First-principles data

NaRhS2 (space group P-3m1), -1% uniaxial strain along [11-20] / SevenNet-0 (machine-learned potential) / cell volume per atom: 18 Å³ per atom
W3As4 (space group I4/mmm) / GGA-PBEsol / cell volume per atom: 16 Å³ per atom
Al2GaSbAs2 (space group P1) / MACE-MPA-0 (machine-learned potential) / cell volume per atom: 25 Å³ per atom
RaSnF6 (space group R-3), at 12 GPa / r2SCAN+D3(BJ) / cell volume per atom: 13 Å³ per atom
Na2TlInBr4 (space group P2/m), +3% uniaxial strain along [100] / HSE / cell volume per atom: 33 Å³ per atom
Ta2CuAl3 (space group R-3m) / r2SCAN+SOC / cell volume per atom: 15 Å³ per atom
Zn3PbTe4 (space group P-43m) / TM / cell volume per atom: 32 Å³ per atom
Hf2Ge (space group I4/mcm), +0.5% uniaxial strain along [110] / PET-MAD-S 1.6 (machine-learned potential) / cell volume per atom: 19 Å³ per atom
BaZnO2 (space group Cmcm), at 8 GPa / rigid-ion Morse (force field) / cell volume per atom: 14 Å³ per atom; vs experimental value: BaZnO2 (P3121) at ambient pressure: volume = 16.84 Å³/atom (diffraction)
NaO (space group P-62m) / BEEF-vdW / cell volume per atom: 13 Å³ per atom; vs experimental value: volume = 12.48 Å³/atom (diffraction)
Co4Ni (space group Immm) / r2SCAN+rVV10 / cell volume per atom: 11 Å³ per atom
HfPtCuIn (space group F-43m) / r2SCAN+rVV10 / cell volume per atom: 17 Å³ per atom
BeHF (space group I212121) / PET-MAD-S 1.6 (machine-learned potential) / cell volume per atom: 11 Å³ per atom
Ca2PtGaO6 (space group R-3) / r2SCAN-L / cell volume per atom: 11 Å³ per atom
Mg3Sc2Fe (space group P4/mmm) / AM05 / cell volume per atom: 20 Å³ per atom
Rh2NiAl3 (space group P4/mmm) / HSEsol / cell volume per atom: 12 Å³ per atom
TaCu5Al4 (space group P4/mmm) / HSE / cell volume per atom: 14 Å³ per atom
La3SnO (space group Pm-3m) / SevenNet-0 (machine-learned potential) / cell volume per atom: 26 Å³ per atom
ordered RbCd0.5Zn0.5Bi (space group P-6m2) / BEEF-vdW / cell volume per atom: 42 Å³ per atom
Zr3S2Se4 (space group R3), at 1 GPa / vdW-DF3-opt1 / cell volume per atom: 23 Å³ per atom
SeTe2 (space group P1) / DFT-LDA / cell volume per atom: 29 Å³ per atom
antifluorite Na2S / WC / cell volume per atom: 23 Å³ per atom; vs experimental value: volume = 23.39 Å³/atom (diffraction)
NbPd2Pt (space group I4/mmm) / HISS / cell volume per atom: 15 Å³ per atom
CaCuPtSi2 (space group I-4m2) / HSE / cell volume per atom: 17 Å³ per atom